Computed values

When SnGe2Si5 in R3m is calculated with r2SCAN, the lattice constant a is 3.984 Å, the lattice constant c is 39.16 Å, the density is 3.743 g/cm³ and the mean distance to the nearest neighbour is 2.396 Å. When Cu2CdTiSTe3 in Cm is calculated with SevenNet-0 (machine-learned potential), the volume is 27 Å³/atom. When β-beryllia (+2% [110] uniaxial strain) is calculated with LDA, the calculated smallest direct gap is 7.272 eV. Experimentally, unstrained BeO (wurtzite, P63mc) has a band gap of 10.6 eV. When Hf2ZrAlC4 in Pmmm is calculated with SevenNet-l3i5 (machine-learned potential), the shear modulus (Hill average) is 139.9 GPa, the Young's modulus (Hill average) is 345.0 GPa, the Poisson's ratio (Hill average) is 0.233, the longitudinal speed of sound in a polycrystal is 6.745 km/s, the transverse speed of sound in a polycrystal is 3.981 km/s and the elastic Debye temperature is 568.9 K. When B2 RhAl in Pm-3m (-2% biaxial strain in the (110) plane) is calculated with r2SCAN, the volume is 13 Å³/atom. When Cd5ZnS4Se2 in Cm is calculated with PBEsol, the bulk modulus is 60 GPa. When D03 Fe3Ge (-2.4% [111] uniaxial strain) is calculated with BEEF-vdW, the volume is 12 Å³/atom. As measured, unstrained Fe3Ge (P63/mmc) has a volume of 12.21 Å³/atom (diffraction). We ran PBEsol on Cu2Al3 in P-3m1 (+2% uniaxial strain along [11-20], other dimensions held) (remark: without LO-TO splitting) and found that its top optical phonon is 351 cm-1. When Zr2Pd2LiAg in Amm2 is calculated with PBEsol, the density of states within about 0.2 eV of the Fermi level is 0.571 states/eV per atom. When BeZn2CdTe4 in Pm is calculated with PET-MAD-S 1.6 (machine-learned potential), the lowest optical phonon at the zone centre (negative if imaginary) is 44.28 cm⁻¹. When NaBaScWO6 in F-43m is calculated with BLYP, the calculated band gap is 2.1 eV. We ran PBEsol on Hf4AsN2S in P-6m2 (on the lattice of Hf4AuN2S) and found that its density of states within about 0.2 eV of the Fermi level is 0.395 states/eV per atom. We ran PBEsol on Cu2ZnIn2Se3S2 in Cm and found that its volume is 22 Å³/atom. When HfVP in P-62m is calculated with MACE-MPA-0 (machine-learned potential), the lowest optical phonon at the zone centre (negative if imaginary) is 108.4 cm⁻¹. When Al3BN2P2 in P-4m2 is calculated with PBEsol, the shear modulus (Hill average) is 91.21 GPa, the Young's modulus (Hill average) is 227.8 GPa, the elastic constant C11 is 295.6 GPa, the elastic constant C12 is 47.88 GPa and the elastic constant C13 is 116.2 GPa. When AuAg3 in I4/mmm is calculated with r2SCAN (remark: without LO-TO splitting), the top optical phonon is 159 cm-1. When Ca2Pt3Ag in R-3m is calculated with PBEsol, the density of states within about 0.2 eV of the Fermi level is 0.570 states/eV per atom, the shear modulus (Hill average) is 55.87 GPa, the Young's modulus (Hill average) is 146.3 GPa, the elastic constant C11 is 225.8 GPa, the elastic constant C12 is 91.33 GPa and the elastic constant C13 is 78.58 GPa. We ran MACE-MPA-0+D3(BJ) (machine-learned potential) on AlAsSnSe in P3m1 and found that its energy of formation is -0.3 eV/atom. When GaAlBAs3 in Imm2 is calculated with MN15-L, the hole mass (harmonic mean over directions) is 0.245 m_e. We ran r2SCAN on HfIrCuSn in I-4m2 and found that its density is 13.77 g/cm³, its mean distance to the nearest neighbour is 2.789 Å, its lattice constant a is 4.476 Å, its lattice constant c is 6.656 Å and its mean distance from the Cu site to its 12 nearest neighbours is 2.914 Å. When Hg7S3SeTe3 in R3m is calculated with SG4 (remark: doubtful: it includes the strain energy of another functional's geometry), the energy of formation is -0.1 eV/atom. We ran HSE06 on Mo3Rh5 in Amm2 and found that its volume is 14 Å³/atom. When InGa5BP7 in R3m is calculated with PET-OMAD-S (machine-learned potential), the energy of formation is -0.2 eV/atom. We ran MACE-MPA-0 (machine-learned potential) on Al3BP3As in Pmm2 and found that its lowest optical phonon at the zone centre (negative if imaginary) is 91.97 cm⁻¹.